When a substitutional indium impurity at the copper site (In_Cu) (site 1 of 2) in Nb₂Cu₃O₈ [P1̄, #2] (1 in 6) is calculated with PBE0 (remark: not the ground state; doubtful: the cell isn't fully relaxed), the calculated widest gap near the Fermi level is 1.754 eV, the calculated gap between filled and empty levels is 0.917 eV, the net spin moment of the cell is 4 μB and the largest spin moment on one atom is 0.767 μB. As measured, Nb2Cu3O8 (P-1) has a band gap of 2.5 eV (film, 145 nm, 295 K, UV-vis absorption edge).

We ran mBEEF on ZnSe₂ [Fm3̄m, #225] and found that its calculated band gap is 0.00 eV.

When a freestanding sheet of SiBiTe₃ is calculated with r2SCAN+D4, the ionization energy is 5.51 eV.

We ran HSE06 on As substituting for Se (site 4 of 6) in TeSe3O [P1] (1 in 18) and found that its calculated widest gap near the Fermi level is 1.660 eV and its calculated gap between filled and empty levels is 0.000 eV.

We ran PBEsol on neutral interstitial chlorine (Clᵢ) in InCdRbCl₆ [P312, #149] (27-atom cell, from the pure elements) and found that its formation energy is 0.80 eV.

We ran r2SCAN+rVV10 on Sc substituting for Ti in Ti3Ni2Au3 [P-62m] (1 in 9) (remark: doubtful: the average over energy may be far from the value at the Fermi level itself, and can even change the other way) and found that its density of states within about 0.4 eV of the Fermi level is 0.722 states/eV per atom.

When Be₂SiGePSbAs₂ [P1, #1] is calculated with r2SCAN, the energy of mixing from Be2Ge2PSbAs2 and Be2Si2PSbAs2 in the P1 structure is -1.775 meV/atom.

We ran r2SCAN+SOC on Ge₂Si₁₃As [P1, #1] (far pair) and found that its calculated widest gap near the Fermi level is 0.414 eV and its calculated gap between filled and empty levels is 0.000 eV.

We ran rev-vdW-DF2 on a sheet of Nb2IrS6 [C2/m] (1 layer) (remark: doubtful) and found that its work function is 5.13 eV.

When ZnHgMgS₃ [P3m1, #156] is calculated with r2SCAN0, the calculated widest gap near the Fermi level is 2.862 eV and the calculated gap between filled and empty levels is 2.862 eV.

We ran HISS+SOC on the (100) surface of In5GaSb6 [C2] (20.5 Å film) and found that its calculated band gap is 0.86 eV.

We ran HISS on a neutral nickel-site vacancy (V_Ni) (next to 2 Ni, 2 Pt and 8 Zn) in Zn₄Ni₃Pt [Pmmm, #47] (32-atom cell) (remark: doubtful: the average over energy may be far from the value at the Fermi level itself, and can even change the other way) and found that its density of states within about 0.4 eV of the Fermi level is 0.216 states/eV per atom.

When SnGe₃Se₈ [C2, #5] is calculated with GLLB-SC, the electron effective mass is 0.36 electron masses.

When the (11-20) surface of WSiC2 [R3m] (4.6 Å film) is calculated with LDA (remark: doubtful: it includes the strain energy of another functional's geometry), the surface energy is 2.39 J/m².

We ran r2SCAN on a neutral Cs vacancy in CsKCdSn [Amm2] (32-atom cell, from the pure elements) and found that its formation energy is 1.24 eV.

We ran r2SCAN+rVV10 on a substitutional iodine impurity at the tellurium site (I_Te) (site 3 of 5) in W₄Se₃Te₅ [P3m1, #156] (1 in 15) and found that its lattice constant a is 3.449 Å, its lattice constant c is 27.56 Å, its mean distance from the doped site to its 3 nearest neighbours is 2.767 Å and its change in volume per atom is 0.031 %.